First-principles data

1. BaPb2As2 (P-3m1): PET-MAD-S 1.6 (machine-learned potential) volume 32.8 Å³ per atom
2. beta-CoAl: DFT (r2SCAN) volume 11.2 Å³ per atom
3. TaW3 (Cmmm): PET-OMAD-S (machine-learned potential) volume 16.1 Å³ per atom
4. AlBP2 (R3m), +2% uniaxial strain along [11-20]: PET-OMat-S (machine-learned potential) volume 16.4 Å³ per atom
5. cubic ZnTe: DFT-PBEsol volume 28.0 Å³ per atom [measured: volume = 28.22 Å³/atom (diffraction)]
6. Zr3ScN4 (Pm-3m): DFT-PBEsol volume 11.6 Å³ per atom
7. AlVC2 (R-3m): DFT (r2SCAN) volume 9.2 Å³ per atom
8. ordered ZnS0.5Te0.5 (R3m), under uniaxial strain of -0.5% in the [0001] direction: PBE+U volume 24.3 Å³ per atom